compound  space group  system  experiment  functional  theoretical smallest direct gap [eV]
AlBN2  R3m  (0001)-plane biaxial strain: +0.8%  -  HSE06@PBE  5.380
B1 magnesium monosulfide  -  -  -  PBE0  5.683
rock-salt SrTe  Fm-3m  -  smallest direct gap 3.6 eV (optical spectroscopy)  HSE  3.316
zinc-blende BP  F-43m  +2.4% uniaxial strain along [111]  BP (F-43m): smallest direct gap 4.25 eV (film, photo- and electroreflectance)  GW (G0W0 from PBEsol)  3.880
cubic Rb3Sb  Fm-3m  -  band gap 1.0 eV (β)  HSE06@PBE  1.361
InGa3P4  P-4m2  -  -  GGA-PBEsol  1.290
zinc-blende ZnS  F-43m  -1.2% biaxial strain in the (001) plane  unstrained ZnS (zincblende, F-43m): band gap 3.68 eV (300 K)  HSE06@PBE  3.430
dicalcium nitride hydride (Ca2NH)  R-3m  -  -  HSE06@PBE  3.210
zincblende SiGe  F-43m  under biaxial strain of -1.5% in the (001) plane, other dimensions fixed  -  GGA-PBE  1.551
GaBP2  P3m1  -  -  GGA-PBEsol  0.998
zinc-blende AlAs  F-43m  -  smallest direct gap 3.03 eV (zinc blende, 300 K)  DFT-LDA  1.973
rocksalt calcium monosulfide  Fm-3m  at 3 GPa  CaS (NaCl structure, Fm-3m) at ambient pressure: smallest direct gap 5.34 eV (2 K, at X)  r²SCAN  3.590